formula; functional; theoretical Eg (GLLB-SC) [eV]; experimental value
chalcopyrite CuBS2; GLLB-SC; 3.10; band gap 3.61 eV (powder, UV-Vis diffuse reflectance)